{"formula": "ZrTiCu2", "sg": "Pmma", "xc": "PBE+SOC", "calculated E_g [eV]": 0.00}
{"formula": "InTe", "case": "freestanding sheet", "xc": "DFT-r2SCAN", "calculated E_g [eV]": 1.94}
{"formula": "orthorhombic AlTaO₄", "sg": "Cmmm, orthorhombic", "case": "at 6 GPa", "xc": "GW (G0W0 from PBE)", "calculated E_g [eV]": 3.55}
{"formula": "omeiite (OsAs₂)", "sg": "Pnnm, orthorhombic", "xc": "RPBE", "calculated E_g [eV]": 0.49, "experiment": "band gap 0.9 eV (powder, 300 K, optical reflectance)"}
{"formula": "rhombohedral SnP₃", "sg": "R3̄m, rhombohedral", "case": "at 4 GPa", "xc": "DFT-PBE", "calculated E_g [eV]": 0.00}
{"formula": "low cristobalite (SiO₂)", "case": "+6.75% shear strain between [001] and [100]", "xc": "AM05", "calculated E_g [eV]": 5.74, "experiment": "unstrained SiO2 (phase not stated): band gap 8.8 eV"}
{"formula": "orthorhombic InBr", "sg": "Cmcm, orthorhombic", "case": "+1% uniaxial strain along [100]", "xc": "HSE06@PBE", "calculated E_g [eV]": 1.43, "experiment": "unstrained InBr (Cmcm): band gap 2.13 eV (single crystal, 2 K, wavelength-modulated absorption)"}
{"formula": "VSnS₄", "case": "freestanding sheet, +2% uniaxial strain in its plane, at right angles to a shortest lattice vector, other dimensions held", "xc": "DFT-PBEsol", "calculated E_g [eV]": 0.00}
{"formula": "rhombohedral BaPbOS", "sg": "R3m, rhombohedral", "case": "+2% uniaxial strain along [0001]", "xc": "DFT-PBE", "calculated E_g [eV]": 1.98}
{"formula": "gamma-Zn₃P₂O₈", "case": "+2% uniaxial strain along [010]", "xc": "HSE06@PBE", "calculated E_g [eV]": 5.68}
{"formula": "trigonal NbW₂MoS₈", "sg": "P3m1, trigonal", "case": "+2% biaxial strain in the (0001) plane, other dimensions held", "xc": "PBE+D3(BJ)", "calculated E_g [eV]": 0.00}
{"formula": "zinc-blende PbSe", "xc": "GW (G0W0 from PBEsol)", "calculated E_g [eV]": 0.97, "experiment": "PbSe (halite, Fm-3m): band gap 0.27 eV"}
{"formula": "pyrite-type MgTe2", "sg": "Pa-3", "case": "+3% biaxial strain in the (111) plane", "xc": "WC", "calculated E_g [eV]": 1.07}
{"formula": "3R-AgInO₂", "xc": "GLLB-SC", "calculated E_g [eV]": 1.34, "experiment": "band gap 1.92 eV (α, delafossite)"}
{"formula": "monoclinic SbPO₅", "sg": "Cc, monoclinic", "xc": "HSE06@PBE", "calculated E_g [eV]": 3.08}
{"formula": "hexagonal Nb₄P₂O", "sg": "P6̄m2, hexagonal", "case": "on the lattice of V4P2O", "xc": "DFT-PBEsol", "calculated E_g [eV]": 0.00}
{"formula": "tetragonal NiPt₃Si₄", "sg": "I4mm, tetragonal", "xc": "revTPSS", "calculated E_g [eV]": 0.00}
{"formula": "tetragonal IrPdGe", "sg": "P4/nmm, tetragonal", "xc": "DFT (LDA)", "calculated E_g [eV]": 0.00}
{"formula": "gamma-Si3N4", "sg": "Fd-3m", "xc": "DFT-PBE", "calculated E_g [eV]": 3.39, "experiment": "band gap 4.8 eV (cubic spinel, powder, soft X-ray absorption and emission spectroscopy)"}
{"formula": "trigonal ordered Ge₀.₂₅Si₀.₇₅O₂", "sg": "P3, trigonal", "case": "+2.4% biaxial strain in the (0001) plane, other dimensions held", "xc": "DFT-PBEsol", "calculated E_g [eV]": 4.61}
{"formula": "orthorhombic V₃B₄", "sg": "Immm, orthorhombic", "xc": "revTPSS", "calculated E_g [eV]": 0.00}
{"formula": "trigonal Hf₃Zr₃Al₆C₁₀", "sg": "P3m1, trigonal", "case": "+3% biaxial strain in the (11-20) plane", "xc": "DFT-PBE", "calculated E_g [eV]": 0.00}
{"formula": "AgCuCl2", "sg": "R3m", "case": "at 3 GPa", "xc": "GFN1-xTB (tight binding)", "calculated E_g [eV]": 1.67}
{"formula": "monoclinic Au₂Ni₃Sn₂", "sg": "Cm, monoclinic", "xc": "DFT-r2SCAN", "calculated E_g [eV]": 0.00}